Hf₄AlPb (No. 97)
functional: PBEsol
volume: 21.1 Å³ per atom

sodium zinc arsenate (No. 82)
functional: PBEsol
volume: 15.0 Å³ per atom

AlB5P5As (Pm)
functional: r2SCAN+SOC
volume: 13.4 Å³ per atom

Li₄SrAs₂ (No. 166)
functional: MACE-MPA-0 (machine-learned potential)
volume: 19.3 Å³ per atom

HgBeC₄N₄S₄ (No. 82)
functional: r2SCAN+SOC
volume: 19.3 Å³ per atom

AuPd (No. 187)
functional: HSE06
volume: 16.3 Å³ per atom

Mn₂Pt₃Cu (No. 123)
functional: BEEF-vdW
volume: 14.7 Å³ per atom

CsRb3K2As2 (P3m1)
functional: r²SCAN
volume: 41.7 Å³ per atom

KTlPb2Cl6 (R3)
functional: LDA
remark: doubtful: it relaxed to a cell whose proportions differ from the given one's by over 8%
volume: 29.9 Å³ per atom

Ga3AlN4 (Pmm2)
functional: PET-OMat-S (machine-learned potential)
volume: 11.5 Å³ per atom

orthorhombic SrCuO₂
functional: PET-OMAD-S (machine-learned potential)
volume: 14.0 Å³ per atom

B20 RuGe, +2% strain applied along the [111] axis
functional: PBEsol
volume: 14.2 Å³ per atom

wurtzite CdS (P63mc)
functional: WC
volume: 24.9 Å³ per atom
experiment: volume = 25.12 Å³/atom (diffraction)

germanium(IV) fluoride (No. 217)
functional: PBEsol+D3(BJ)
volume: 15.0 Å³ per atom
experiment: volume = 16.50 Å³/atom (diffraction)

rhombohedral LaGaO3 (R-3c)
functional: PET-OMat-S (machine-learned potential)
volume: 12.2 Å³ per atom
experiment: volume = 11.91 Å³/atom (diffraction)

Pt2Cu3 (R-3m)
functional: r²SCAN
volume: 13.3 Å³ per atom

Mg₂Cd₂HgSeTe₄ (No. 8), (010) biaxial strain, ε = -1%
functional: SCAN+rVV10
volume: 32.2 Å³ per atom

TlAuI₂ (No. 12), -1% strain applied along the [001] axis
functional: r²SCAN
volume: 42.4 Å³ per atom

PbLa2SnO6 (R3)
functional: PBEsol
volume: 16.0 Å³ per atom

Zr₃W (No. 71)
functional: r2SCAN+D3(BJ)-ATM
volume: 20.9 Å³ per atom

Y2PdAg (P4/mmm)
functional: PBEsol
volume: 21.9 Å³ per atom

InAl₅Sb₆ (No. 21)
functional: PET-OMAD-S (machine-learned potential)
volume: 29.9 Å³ per atom

magnesium metastannate (No. 11), (001) biaxial strain, ε = -3%
functional: rVV10
volume: 13.6 Å³ per atom

ZnIn₃AsS₄ (No. 1)
functional: HSE06
volume: 26.1 Å³ per atom